{"formula": "SrAlO3", "sg": "Pm-3m", "xc": "WC", "density of states within about 0.4 eV of the Fermi level [states/eV per atom]": 0.726}
{"formula": "monoclinic C2 N1 Se3 Zr6", "sg": "C2/m, No. 12", "case": "phosphorus dopant on a selenium site (P_Se) (site 1 of 2), 1 in every 9 substituted", "xc": "HSE06", "density of states within about 0.4 eV of the Fermi level [states/eV per atom]": 0.312}
{"formula": "orthorhombic Cd1 Cu2 S2 Se2 Si1", "sg": "Fmm2, No. 42", "case": "(110) surface, 11.1 Å slab", "xc": "BEEF-vdW", "ionization energy [eV]": 5.75}
{"formula": "CaMgSbI", "sg": "R-3m", "xc": "r2SCAN+D3(BJ)", "electron effective mass [electron masses]": 0.38}
{"formula": "InGaSeTe", "sg": "P63mc", "case": "Cd substituting for In, 1 in 8", "xc": "LDA+U", "remark": "doubtful", "net spin moment of the cell [μB]": 0.377, "largest spin moment on one atom [μB]": 0.020}
{"formula": "orthorhombic intermetallic Y₂Ir₃PdGa₄", "sg": "C222, No. 21", "case": "cobalt dopant on an iridium site (Co_Ir) (4-fold site), 1 in every 9 substituted", "xc": "r2SCAN", "density of states within about 0.4 eV of the Fermi level [states/eV per atom]": 0.527}
{"formula": "orthorhombic ordered Hg₀.₂₅Mg₀.₇₅Te", "sg": "Pmm2, No. 25", "xc": "PBEsol", "density [g/cm³]": 4.842, "mean distance to the nearest neighbour [Å]": 2.789, "lattice constant a [Å]": 4.579, "lattice constant b [Å]": 9.124, "lattice constant c [Å]": 6.434, "mean distance from Mg to its 4 nearest neighbours [Å]": 2.786}
{"formula": "tetragonal intermetallic Pt₄Ni₃Sn", "sg": "I4/mmm, No. 139", "case": "(100) surface, 7.8 Å slab", "xc": "r2SCAN", "remark": "doubtful: the cell isn't fully relaxed", "density of states within about 0.2 eV of the Fermi level [states/eV per atom]": 0.761, "spin polarisation near the Fermi level [%]": -50.18, "largest spin moment on one atom [μB]": 1.023}
{"formula": "monoclinic Cd₂Mg₃ZnS₆ (cadmium magnesium zinc sulfide)", "sg": "Pm, No. 6", "xc": "PBEsol", "calculated band gap [eV]": 1.97}
{"formula": "TaPtSi", "sg": "P21/m", "xc": "HSE06", "density of states within about 0.4 eV of the Fermi level [states/eV per atom]": 0.242, "shear modulus (Hill average) [GPa]": 98.19, "Young's modulus (Hill average) [GPa]": 255.7, "Poisson's ratio (Hill average)": 0.302, "longitudinal speed of sound in a polycrystal [km/s]": 4.870, "transverse speed of sound in a polycrystal [km/s]": 2.593}
{"formula": "monoclinic intermetallic Ta₂Re₄W", "sg": "C2/m, No. 12", "xc": "PET-OMAD-S (machine-learned potential)", "bulk modulus [GPa]": 300}
{"formula": "TiCr2", "sg": "Fd-3m", "xc": "PBEsol", "volume [Å³ per atom]": 13.0, "measured": "TiCr2 (P63/mmc): volume 14.05 Å³/atom (diffraction)"}